Zn2Co15Sm2 [R-3m] by PBE -> V/N 13 Å³ per atom
Pb2P2O7 [P21/c], under biaxial strain of +3% in the (001) plane by MACE-MPA-0 (machine-learned potential) -> V/N 18 Å³ per atom; vs observed: unstrained Pb2P2O7 (P-1): volume = 13.86 Å³/atom (diffraction)
WVGe2Si2 [P4/mmm], under biaxial strain of +2% in the (001) plane by SevenNet-0 (machine-learned potential) -> V/N 14 Å³ per atom
SnTi2O6 [C2] by PBEsol -> V/N 19 Å³ per atom
AlGaIn2O6 [P-6m2] by PBE+D4 -> V/N 11 Å³ per atom
MgCdSSe [P3m1], +3.6% uniaxial strain along [11-20] by PET-OMAD-S (machine-learned potential) -> V/N 26 Å³ per atom
AlBN2 [C2/m] by LDA -> V/N 10 Å³ per atom
RuMn2Pd [P4/mmm] by PET-OMat-S (machine-learned potential) (remark: doubtful: it relaxed to a cell whose proportions differ from the given one's by over 8%) -> V/N 14 Å³ per atom
AlInO3 [C2/m] by PBEsol -> V/N 11 Å³ per atom
CrB-type AlHf by PET-OMat-S (machine-learned potential) -> V/N 19 Å³ per atom
Zn9Cr2Si3 [P-3m1] by PBE -> V/N 15 Å³ per atom
AgHgPd2 [C2/m], under biaxial strain of -2% in the (010) plane by r²SCAN -> V/N 17 Å³ per atom